crystal & symmetry & case & theory & remark & result & expt. \\
\hline
As2 Cu1 Se2 Tl3 & P-4m2 & lattice parameters set to CuIn$_3$As$_2$Se$_2$ values & r²SCAN & - & theoretical band gap E$_g$ 0.00 eV & - \\
SnPt2S2Se4 & C2/m & - & r²SCAN+rVV10 & - & mean atomic volume 22.2 Å³/atom & - \\
Br5 In4 Tl1 & Immm & - & GGA-PBEsol & doubtful & m$_h$* (harmonic average over directions) 0.257 m0 & - \\
Cd1 Pt1 W1 & P4/nmm & - & HISS & - & mean atomic volume 16.7 Å³/atom & - \\
Bi1 Ga1 O3 & Cm & - & r²SCAN & - & theoretical band gap E$_g$ 2.67 eV & - \\
Co1 Cu1 Ni1 Ta1 & Pmmm & - & HSE12 & doubtful: a missing or small moment may come from starting with too little spin, or none & mean atomic volume 12.3 Å³/atom & - \\
Al1 Ga1 Ti1 V1 & Pmmm & - & TPSS & - & DOS within ~0.2 eV of E$_F$ 0.658 states/eV per atom; Fermi velocity averaged over the Fermi surface 4.003 10⁵ m/s & - \\
Cd4 Hg1 S3 Te2 & R3m & under +6.75% shear between [11-20] and [1-100] & Stillinger-Weber (force field) & - & energy difference ΔE with respect to the unstrained lattice 10.26 meV per atom; shear stress component 1.750 GPa & - \\
As2 Be1 Cs4 & R-3m & lattice parameters set to Cs$_4$BeP$_2$ values & r²SCAN & without LO-TO splitting & maximum zone-center phonon frequency (no LO-TO splitting) 809 cm^-1 & - \\
Cu1 Na1 S1 & P-6m2 & - & SG4 & - & Hill shear modulus 26.16 GPa; VRH Young's modulus 67.23 GPa; single-crystal elastic constant C11 149.0 GPa; single-crystal elastic constant C12 72.40 GPa; single-crystal elastic constant C13 14.20 GPa & - \\
ScO$_2$ (scandium dioxide) & P-1 & - & r²SCAN+D3(BJ) & - & mean atomic volume 10.8 Å³/atom & - \\
rock-salt aluminium nitride & - & - & r²SCAN+D3(BJ) & - & mean atomic volume 8.1 Å³/atom & AlN (P63mc): volume = 10.43 Å³/atom (diffraction) \\
Al1 Cu1 Pd1 Zr1 & F-43m & - & r²SCAN+D3(BJ)-ATM & - & heat of formation -0.62 eV atom⁻¹ & - \\
BeZnO2 & I-42d & - & r²SCAN-L & - & heat of formation -2.18 eV atom⁻¹ & - \\
BaCaNi & P21/m & -1% uniaxial strain along [100] & r²SCAN & without LO-TO splitting & maximum zone-center phonon frequency (no LO-TO splitting) 180 cm^-1 & - \\
ordered Ga$_{0.5}$Al$_{0.5}$As & P2/m & - & GGA-PBEsol & doubtful: the gap is so narrow that the bands may be crossed or inverted & theoretical smallest direct gap 0.178 eV & - \\
Cu1 Ge1 In1 S4 & I-4 & lattice parameters set to CuInSiS$_4$ values & GGA-PBEsol & doubtful & orientationally averaged electronic relative permittivity ε$_r$,∞ 7.928; polarization-averaged long-wavelength refractive index 2.816 & - \\
Co1 Si1 Ta1 & F-43m & - & MS2 & - & effective mass of electrons 1.50 m0 & - \\
ZrTaAlC & P63mc & - & SCAN+rVV10 & - & DOS within ~0.2 eV of E$_F$ 0.319 states/eV per atom & - \\
monoclinic aluminium niobate & - & ε_[010] = -1.5%, uniaxial & r²SCAN & - & static k value 11.9 & unstrained AlNbO4 (C2/m): static permittivity = 12 (ceramic, microwave frequency) \\
Cs3InCl6 & R-3 & - & Hartree-Fock & - & mean atomic volume 41.7 Å³/atom & - \\
Cr4Ru & I4/m & +2% biaxial strain in the (001) plane & PET-OMAD-S (machine-learned potential) & - & mean atomic volume 11.9 Å³/atom & - \\
Cu3Ti & Fm-3m & - & WC & - & heat of formation -0.08 eV atom⁻¹ & - \\
Ga2 P1 Zr6 & P-62m & - & r²SCAN & - & phonon-limited basal-plane resistivity at 300 K 115.2 μΩ cm; c-axis electron-phonon resistivity at 300 K 29.10 μΩ cm; electron-phonon coupling strength λ 0.505; electron mean free path at 300 K 3.433 nm & - \\
C4 Mo2 Nb1 Ti1 & Pmm2 & - & LDA & - & mean atomic volume 10.1 Å³/atom & - \\
Al2 Ga4 N4 P1 Sb1 & Cm & biaxially strained by -1.5% in the (100) plane & HSE06 & - & mean atomic volume 14.2 Å³/atom & - \\
I6 Mg1 V2 & C2/m & - & LDA & - & theoretical band gap E$_g$ 0.72 eV & - \\
Mg$_3$BN$_3$ (magnesium boronitride) & P4/mmm & biaxially strained by -1.5% in the (001) plane & HSE06 & - & theoretical smallest direct gap 1.743 eV; energy difference ΔE with respect to the unstrained lattice 4.582 meV per atom; mean in-plane stress σ$_∥$ (positive = tensile) -4.743 GPa & - \\
YNb2B6 & P6/mmm & - & optB88-vdW & doubtful: it includes the strain energy of another functional's geometry & heat of formation -0.69 eV atom⁻¹ & - \\
AgSbO3 & C2/m & - & evGW0@r²SCAN & - & theoretical smallest direct gap 1.967 eV & AgSbO3 (Fd-3m): band gap = 2.3 eV (powder, spectroscopic ellipsometry) \\
Ba$_2$AlNbO$_6$ (barium aluminum niobate) & Fm-3m & - & optPBE-vdW & - & lowest zone-centre optic mode frequency (negative when imaginary) 134.4 cm^-1 & - \\
A15 Cr3Pt & Pm-3n & at 3 GPa & MS-B86bl & - & DOS within ~0.2 eV of E$_F$ 1.427 states/eV per atom & - \\